First-principles data

With MACE-MPA-0 (machine-learned potential), we obtain for the manganese vanadium carbide MnVC<sub>2</sub> (P-6m2) a single-crystal elastic constant C44 of 76.30 GPa, a Poisson's ratio (Voigt–Reuss–Hill average) of 0.348, a longitudinal wave velocity of the polycrystalline aggregate of 8.151 km/s, a transverse sound velocity v<sub>t</sub> of the polycrystalline aggregate of 3.936 km/s and a Debye characteristic temperature from elastic data of 641.3 K.

With MACE-MPA-0+D3(BJ) (machine-learned potential), we obtain for Pb<sub>3</sub>Si<sub>3</sub>N<sub>8</sub> (P-6) a single-crystal elastic constant C44 of 28.05 GPa, a Poisson's ratio (Voigt–Reuss–Hill average) of 0.320, a longitudinal wave velocity of the polycrystalline aggregate of 4.133 km/s, a transverse sound velocity v<sub>t</sub> of the polycrystalline aggregate of 2.128 km/s and a Debye characteristic temperature from elastic data of 296.2 K.

With PBE+U, we obtain for the iron niobium oxide FeNbO<sub>4</sub> (F222) a magnetic moment per atom of 0.0 μ_B/atom.

With MS2, we obtain for the cobalt nickel silicide CoNi<sub>2</sub>Si<sub>6</sub> (Immm) (at 10 GPa) a DOS near E<sub>F</sub> (about ±0.2 eV) of 0.118 states/eV per atom.

Calculations on the vanadium tantalum titanium carbide VTaTiC<sub>3</sub> (P3m1) with r2SCAN yield a computed bandgap energy of 0.0 eV.

With PBE, we obtain for pyrochlore Y2Ge2O7 (Fd-3m) (+2.4% uniaxial strain along [111], other dimensions held) a computed bandgap energy of 2.7 eV.

Calculations on W<sub>3</sub>TiS<sub>2</sub>Se<sub>6</sub> (Pm) with PBE+D3(BJ) yield a DOS near E<sub>F</sub> (about ±0.4 eV) of 0.296 states/eV per atom.

With LDA, we obtain for Ge<sub>2</sub>Si (Pmn2<sub>1</sub>) an average volume per atom of 21 Å³/atom.

With r2SCAN, we obtain for B2 RhAl (Pm-3m) an average volume per atom of 13 Å³/atom.

With MACE-MPA-0 (machine-learned potential), we obtain for ordered Hf<sub>0.5</sub>Zr<sub>0.25</sub>Ti<sub>0.25</sub>O<sub>2</sub> (C222) an average volume per atom of 14 Å³/atom.

With PET-OMat-S (machine-learned potential), we obtain for RuTl3 (P42/mnm) a single-crystal elastic constant C44 of 41.56 GPa, a Poisson's ratio (Voigt–Reuss–Hill average) of 0.290, a longitudinal wave velocity of the polycrystalline aggregate of 3.049 km/s, a transverse sound velocity v<sub>t</sub> of the polycrystalline aggregate of 1.659 km/s and a Debye characteristic temperature from elastic data of 188.3 K.

Calculations on ordered Ga<sub>0.4</sub>Al<sub>0.6</sub>P<sub>0.6</sub>As<sub>0.4</sub> (R3m) (+1.5% uniaxial strain along [0001]) with GFN1-xTB (tight binding) yield a strain energy of 1.697 meV atom⁻¹ and a σ (uniaxial, tension positive) of 1.631 GPa.

Calculations on HfZr<sub>2</sub>SiO<sub>8</sub> (R-3m) with PBEsol yield a formation energy of -3.1 eV/atom.

Calculations on GaBN<sub>2</sub> (P-62m) with HSE06@PBE yield a computed lowest direct bandgap of 3.636 eV.

In the lab, NiAl (Pm-3m) at ambient pressure shows a volume of 11.96 Å³/atom (diffraction). With EAM (force field), we obtain for B2 NiAl (Pm-3m) (at 10 GPa) an average volume per atom of 11 Å³/atom.

Calculations on AlB<sub>2</sub>P<sub>3</sub> (Cmcm) with LDA yield a computed bandgap energy of 0.5 eV.

Calculations on ordered Mg<sub>0.75</sub>Cd<sub>0.25</sub>S (Pm-3m) with PBE yield a frequency of the lowest Γ-point optical mode (negative values denote imaginary frequencies) of 72.54 cm-1.

Calculations on Ti2Ru3RhAl2 (P4/mmm) (+2% biaxial strain in the (001) plane) with r2SCAN yield an a-axis lattice constant of 3.106 Å, a c-axis lattice parameter of 11.89 Å, a D<sub>calc</sub> of 8.043 g cm⁻³, an average nearest-neighbor distance ⟨d<sub>NN</sub>⟩ of 2.612 Å, a min. Al–1NN distance of 2.599 Å and a longest Al–X distance (X = first-shell neighbor) of 3.106 Å.

Measurements on unstrained ZnSe (zincblende, F-43m) find a highest zone-centre phonon of 207 cm⁻¹ (Raman scattering). Calculations on zinc blende ZnSe (F-43m) (+3.6% biaxial strain in the (001) plane, other dimensions held) with PBEsol (remark: without LO-TO splitting) yield a maximum zone-center phonon frequency (no LO-TO splitting) of 184 cm-1.

Calculations on zinc blende HgSe (F-43m) (-2.4% biaxial strain in the (111) plane) with Stillinger-Weber (force field) yield a frequency of the lowest Γ-point optical mode (negative values denote imaginary frequencies) of 220.1 cm-1.

Calculations on NaHS (P21/m) (+3.6% shear strain between [001] and [010]) with PET-MAD-S 1.6+D3(BJ) (machine-learned potential) yield a strain energy of 0.651 meV atom⁻¹ and a tangential stress of 0.330 GPa.

With HSE06@PBE, we obtain for the hafnium tin oxide HfSnO<sub>4</sub> (P-3m1) (-2% biaxial strain in the (0001) plane) a computed bandgap energy of 4.1 eV.

With PBE+U, we obtain for a sheet of AlOCl (on the lattice of VOCl) an electron affinity of 2.8 eV.

Calculations on a 2D form of gallium selenide GaSe (+1.6% uniaxial strain along a shortest lattice vector) with HSEsol yield a computed bandgap energy of 2.9 eV.